Calculated properties

| compound | symmetry | case | measured | method | remark | result |
|---|---|---|---|---|---|---|
| Li3TlTe3 | Pm-3m | substitutional Pb impurity at the Tl site (PbTl), 1 out of 8 | - | optB88-vdW | doubtful | density of electronic states g(E) within roughly 0.4 eV on either side of the Fermi level 0.394 states/eV per atom |
| NaCl-type CaSe | - | (110) surface plane, 12.5-Å-thick slab | - | PET-MAD-S 1.6 (machine-learned potential) | - | surface energy per unit area 0.90 J m⁻² |
| AlBNSb | R3m | - | - | DFT (PBE) | - | density of electronic states g(E) within roughly 0.4 eV on either side of the Fermi level 0.138 states/eV per atom |
| TaWSSe3 | P3m1 | - | - | PBE+D3(BJ) | doubtful | density of electronic states g(E) within roughly 0.4 eV on either side of the Fermi level 0.358 states/eV per atom |
| GaAl2BAs4 | Pm | neutral vacancy on the As sublattice (VAs) (site 2 of 4), 32-atom supercell, elemental reference states | - | DFT (PBE) | - | energy of formation 3.24 eV |
| WMo3Se6Te2 | P3m1 | neutral vacancy on the Te sublattice (VTe) (site 2 of 2), 36 atoms/cell | - | r²SCAN+rVV10 | - | theoretical largest eigenvalue gap in the neighborhood of the Fermi level 0.279 eV; theoretical ε(lowest unoccupied) − ε(highest occupied) 0.142 eV |
| Ag10P2S8I3Cl | Cm | - | - | DFT (PBE) | - | formation energy from the elements -0.23 eV per atom |
| NbW2Mo2 | Fmm2 | (010) surface, 9.0 Å film | - | AM05 | - | density of electronic states g(E) within roughly 0.2 eV on either side of the Fermi level 0.822 states/eV per atom |
| Al8Se5S3 | Pm | - | - | PBE+D3(BJ) | - | theoretical largest eigenvalue gap in the neighborhood of the Fermi level 1.185 eV; theoretical ε(lowest unoccupied) − ε(highest occupied) 1.185 eV |
| Cs2HfS3 | P21/m | - | - | DFT (PBEsol) | - | mean atomic volume 28.5 Å³ per atom |
| Sc4AlInN6 | Pmmn | (010) surface plane, 4.7-Å-thick slab | - | DFT (PBE) | - | surface energy per unit area 2.78 J m⁻² |
| Mg4AsCl5 | P31m | substitutional Te impurity at the Cl site (TeCl) (site 2 of 2), 1 out of 15 | - | PBE0@PBE | doubtful | theoretical largest eigenvalue gap in the neighborhood of the Fermi level 2.249 eV |
| SrFe2As2 | I4/mmm | (101) surface, 3.8 Å film | - | DFT (PBE) | doubtful | average nearest-neighbor distance ⟨d_NN⟩ 2.495 Å; film thickness measured between the outermost atomic centers 3.439 Å; minimum nearest-neighbour distance 2.287 Å |
| RuNiGaAl | P4mm | (110) surface plane, 4.2-Å-thick slab | - | DFT (PBE) | doubtful: it includes the strain energy of another functional's geometry | surface energy per unit area 1.73 J m⁻² |
| 2H-TaS2 | P63/mmc | sheet, 1 layer | TaS2 (P63/mmc): work function = 5.6 eV | vdW-DF-C09 | - | work function 6.09 eV |
| Ga2AlBN2P2 | Pm | - | - | DFT (r2SCAN) | - | longitudinal sound speed in the polycrystalline material 7.979 km s⁻¹; shear sound speed (polycrystalline) 4.683 km s⁻¹; Debye temperature derived from elastic moduli 649.0 K |